GFN1-xTB (tight binding) predicts that a nanosheet of WSSe (+1% uniaxial strain in its plane, at right angles to a shortest lattice vector) has a lowest zone-centre optic mode frequency (negative when imaginary) of 96.75 cm^-1. PBE gives TiTaNb2Ru4 (space group Amm2) a near-Fermi-level density of states (DOS, window half-width ≈ 0.2 eV) of 0.939 states/eV per atom. PBE+U predicts that BaCr3O6 (space group C2/m) has a formation enthalpy of -2.43 eV/atom. rigid-ion Morse (force field) gives SnSiO4 (space group Pc) (remark: doubtful: it relaxed to a cell whose proportions differ from the given one's by over 8%; without LO-TO splitting) a highest phonon wavenumber at q = 0 (without LO–TO splitting) of 1027 cm^-1. PBEsol gives TiNb2MoN4 (space group P-3m1) a theoretical energy gap of 0.00 eV. HSE06 predicts that PbSi2C3 (space group P3m1) (remark: doubtful: the pseudopotential, basis or grid may have caused an error) has a theoretical Eg^dir of 2.798 eV. PBE+D3(BJ) predicts that β-MnO2 (space group P42/mnm) (remark: not the ground state) has a net magnetic moment μ of 1.00 μB/atom. MS2 gives SnGeO4 (space group F-43m) (remark: doubtful) a harmonic mean of the directional hole effective masses of 2.685 m0. PET-OMAD-S (machine-learned potential) gives Ti3VSi4 (space group Pm) a lowest zone-centre optic mode frequency (negative when imaginary) of 174.7 cm^-1. SevenNet-l3i5 (machine-learned potential) gives LaYAl2O6 (space group Pm) a cell volume per atom of 12.7 Å³ per atom. PBE gives WMo3 (space group P4/mmm) an elastic constant C33 of 487.2 GPa, an elastic constant C44 of 112.8 GPa, a Poisson's ratio (Voigt–Reuss–Hill average) of 0.297, a longitudinal sound velocity vl (polycrystalline) of 6.016 km/s, a speed of sound (shear waves, polycrystal) of 3.231 km/s and a Debye characteristic temperature from elastic data of 427.9 K. PET-OMat-S (machine-learned potential) gives GeSi7C8 (space group P3m1) (remark: without LO-TO splitting) a highest phonon wavenumber at q = 0 (without LO–TO splitting) of 904 cm^-1. MACE-MPA-0 (machine-learned potential) gives PdCd3 (space group Pm-3m) a formation enthalpy of -0.23 eV/atom. PBEsol gives Sn3S2Se (space group Immm) (on the lattice of Pb3S2Se) a theoretical energy gap of 0.00 eV. LDA predicts that BN (space group P-6m2) (-2.4% biaxial strain in the (0001) plane, other dimensions held) (remark: without LO-TO splitting) has a highest phonon wavenumber at q = 0 (without LO–TO splitting) of 1535 cm^-1. When unstrained BN (hexagonal, P63/mmc) is measured, the highest zone-centre phonon is 1370 cm⁻¹ (Lorentz oscillator parameters from literature infrared data). PET-MAD-S 1.6 (machine-learned potential) gives sphalerite ZnSe a cell volume per atom of 22.7 Å³ per atom. Experiment gives ZnSe (F-43m) a volume of 22.76 Å³/atom (diffraction). LDA gives SnWO5 (space group I4mm) (remark: doubtful) an effective mass of electrons of 0.97 m0. PET-OMat-S (machine-learned potential) predicts that CoNiSi4 (space group R-3m) has a cell volume per atom of 13.0 Å³ per atom. r²SCAN gives a nanosheet of Sb2Se2Te (+2.25% biaxial strain in its plane) an effective mass of electrons of 0.13 m0. SevenNet-0 (machine-learned potential) predicts that Ca4HfO6 (space group R-3c) (remark: without LO-TO splitting) has a highest phonon wavenumber at q = 0 (without LO–TO splitting) of 663 cm^-1. PET-OMAD-S (machine-learned potential) predicts that HfTiSi2 (space group Pmc21) (+2% biaxial strain in the (001) plane) has an E_strained − E_unstrained of 9.971 meV atom⁻¹ and a direction-averaged in-plane stress σip (positive for tension) of 5.005 GPa. MACE-MPA-0 (machine-learned potential) predicts that Na3As-type Rb3As (space group P63/mmc) (-2% biaxial strain in the (0001) plane) has an E_strained − E_unstrained of 3.279 meV atom⁻¹ and a direction-averaged in-plane stress σip (positive for tension) of -0.634 GPa. SevenNet-l3i5 (machine-learned potential) gives WMoN2 (space group Pmm2) (+1.5% uniaxial strain along [010]) an E_strained − E_unstrained of 2.914 meV atom⁻¹ and a σ_uniaxial (tensile > 0) of 5.976 GPa. PBEsol predicts that SiGe (space group P63/mmc) has a theoretical energy gap of 0.31 eV. In the lab, Si0.5Ge0.5 (alloy, amorphous) shows an optical gap of 1.45 eV (film, hydrogenated a-Si,Ge:H, about 50 at.% Ge, glow discharge, Tauc plot).